Simulation summary

VCoSi in No. 62, biaxial ε_∥ = +0.5%, (001) plane | PET-OMAD-S (machine-learned potential) | volume: 12 Å³/atom [lab value: unstrained VCoSi (Pnma): volume = 12.23 Å³/atom (293 K, diffraction)]
MgSnGe₂Sb₄ in No. 8, -1.5% strain applied along the [010] axis | DFT-LDA | volume: 25 Å³/atom
Rb2PtC2 in P-3m1 | PET-OMAD-S (machine-learned potential) | volume: 26 Å³/atom [lab value: volume = 26.08 Å³/atom (diffraction)]
α-Sn in Fd-3m | DFT-LDA | volume: 33 Å³/atom [lab value: volume = 34.19 Å³/atom (diffraction)]
ScAl₃C₃ in No. 194, -1% strain applied along the [0001] axis | CHGNet 0.3.0 (machine-learned potential) | volume: 12 Å³/atom [lab value: unstrained ScAl3C3 (P63/mmc): volume = 11.68 Å³/atom (diffraction)]
CoNi₂Si₆ in No. 71, pressure: 10 GPa | GGA-PBEsol | volume: 12 Å³/atom
IrPt₂NiSi₄ in No. 6 | SevenNet-0 (machine-learned potential) | volume: 14 Å³/atom
ordered Sn₀.₇₅Ge₀.₂₅O₂ in No. 25 | MACE-MPA-0 (machine-learned potential) | volume: 12 Å³/atom